DFT results

## GeAs5Te9 (Cm), middle pair
rVV10 results
a: 14.56 angstrom
length of lattice vector b: 12.35 angstrom
c lattice constant: 10.20 angstrom
shortest Ge–Ge distance: 4.617 angstrom

## ordered Sn0.5Ge0.5O2 (Pmn21), (010) surface, film thickness 9.3 Å
PET-OMat-S (machine-learned potential) results
surface formation energy: 1.0 J m⁻²

## Ru2Pt2NiAl5 (P4mm), neutral vacant Pt site (next to 8 Al, 5 Pt and 1 Ru), 40-atom supercell, referenced to the pure elements
PBE results
ΔEf: 1.7 eV

## GeBi2Se2Te2 (R-3m)
optB88-vdW results
remark: doubtful
electronic DOS in a window of about ±0.2 eV centered on the Fermi energy: 0.118 states/eV per atom

## PdNiSi (Amm2)
PBEsol results
remark: without LO-TO splitting
highest optical phonon frequency at Γ: 413 1/cm

## norsethite BaMgC2O6 (R-3m)
MACE-MPA-0 (machine-learned potential) results
atomic volume: 13 Å³/atom
experiment: volume 12.21 Å³/atom (diffraction)

## Sn2GeSi3N8 (Pm)
HSE06@PBE results
calculated band gap: 3.2 eV

## BiSbTe3, neutral Bi vacancy in a sheet, 20-atom cell, from the pure elements
PET-OMat-S (machine-learned potential) results
remark: doubtful: the cell, or its vacuum, may be too small for this result
ΔEf: 1.7 eV